Calculated properties

With HSE06 hybrid DFT, we obtain for Na2S2O7 (space group P1) an atomic volume of 15 Å³ per atom. Experimentally, Na2S2O7 (P-1) has a volume of 12.47 Å³/atom (diffraction).